{"formula": "rhombohedral InScZnO4", "sg": "R3m", "xc": "HSE06", "calculated smallest direct gap [eV]": 3.446}
{"formula": "tetragonal Ca3SnSe4", "sg": "P4/mmm", "case": "-2.4% (001) biaxial strain", "xc": "TASK", "calculated smallest direct gap [eV]": 0.735}
{"formula": "rhombohedral ordered In0.6Ga0.2Al0.2N", "sg": "R3m", "xc": "GW (G0W0 from r2SCAN)", "calculated smallest direct gap [eV]": 0.817}
{"formula": "tetragonal In2GeTe", "sg": "I-42d", "case": "+0.8% (001) biaxial strain", "xc": "HISS", "calculated smallest direct gap [eV]": 0.766, "energy relative to the unstrained cell [meV/atom]": 0.880, "mean in-plane stress, positive in tension [GPa]": 0.541}
{"formula": "rock-salt GaN", "xc": "HSE06", "calculated smallest direct gap [eV]": 4.191, "experimental value": "GaN (wurtzite, P63mc): band gap = 3.4 eV (optical)"}
{"formula": "B2 BaTe", "case": "-0.5% (001) biaxial strain", "xc": "HSE06", "calculated smallest direct gap [eV]": 1.698}
{"formula": "Ruddlesden-Popper K3Zn2F7", "case": "+1.6% (100) biaxial strain", "xc": "r2SCAN50", "calculated smallest direct gap [eV]": 11.95}
{"formula": "cubic BaLa2O4", "sg": "Fd-3m", "xc": "HSE06", "calculated smallest direct gap [eV]": 4.858, "hole mass (harmonic mean over directions) [m_e]": 1.230, "shear modulus (Hill average) [GPa]": 31.14, "Young's modulus (Hill average) [GPa]": 84.13, "elastic constant C11 [GPa]": 122.0, "elastic constant C12 [GPa]": 79.95}
{"formula": "monoclinic Sb4O2S2TeSe", "sg": "Cm", "case": "uniaxial strain ∥ [010]: -2%", "xc": "HSE06+D3(BJ)", "calculated smallest direct gap [eV]": 1.138}
{"formula": "cubic Ba2AuP", "sg": "Fm-3m", "case": "-1.5% (111) biaxial strain", "xc": "LDA", "calculated smallest direct gap [eV]": 0.773}
{"formula": "orthorhombic Cu2CdSnS2Se2", "sg": "Fmm2", "case": "in the Cu2CdGeS2Se2 lattice", "xc": "HSE12+SOC", "calculated smallest direct gap [eV]": 1.289}
{"formula": "orthorhombic LuMoN3", "sg": "Cmcm", "case": "in the BiMoN3 lattice", "xc": "HSE06", "calculated smallest direct gap [eV]": 1.732}
{"formula": "wurtzite ZnS", "sg": "P63mc", "case": "-2.4% uniaxial strain along [11-20], other dimensions held", "xc": "GGA-PBEsol", "calculated smallest direct gap [eV]": 2.160, "experimental value": "unstrained ZnS (2H, P63mc): band gap = 3.91 eV (2 K, gap at Gamma)"}
{"formula": "rhombohedral Al4C3", "case": "-3% biaxial strain parallel to (10-10), zero out-of-plane strain", "xc": "GGA-PBEsol", "calculated smallest direct gap [eV]": 1.802}
{"formula": "hexagonal ordered Si0.5Ge0.5", "sg": "P-6m2", "case": "at p = 3 GPa", "xc": "HSE06", "calculated smallest direct gap [eV]": 1.272}
{"formula": "orthorhombic Rb2Pt3Te4", "sg": "Fmmm", "case": "in the Cs2Pt3Te4 lattice", "xc": "HSE06", "calculated smallest direct gap [eV]": 1.802}
{"formula": "orthorhombic MgHfN2", "sg": "Pnma", "xc": "HSE12", "calculated smallest direct gap [eV]": 3.100}
{"formula": "rhombohedral Na2SiSeO6", "sg": "R3", "xc": "GGA-PBEsol", "calculated smallest direct gap [eV]": 3.044}
{"formula": "chalcopyrite CuInS2", "sg": "I-42d", "case": "+3% biaxial strain in the (001) plane, other dimensions held", "xc": "evGW0@r2SCAN", "calculated smallest direct gap [eV]": 0.322, "experimental value": "unstrained CuInS2 (chalcopyrite, I-42d): band gap = 1.55 eV"}
{"formula": "tetragonal ordered CuSn0.5Si0.5S2", "sg": "I-42m", "case": "in the Cu2CoSiS4 lattice", "xc": "HISS", "remark": "doubtful", "calculated smallest direct gap [eV]": 1.269}
{"formula": "trigonal YAlPAs", "sg": "P3m1", "xc": "LDA", "calculated smallest direct gap [eV]": 1.367}
{"formula": "Mg2Hg2ZnTe5", "sg": "R3m", "xc": "HSE06", "calculated smallest direct gap [eV]": 1.101}
{"formula": "triclinic ordered MgZn0.75Hg0.25As", "sg": "P1", "xc": "HSE06", "calculated smallest direct gap [eV]": 0.872, "hole mass (harmonic mean over directions) [m_e]": 0.172}
{"formula": "hexagonal Na3Ca3AsSb2", "sg": "P-62m", "xc": "r2SCAN+D4+SOC", "calculated smallest direct gap [eV]": 1.529}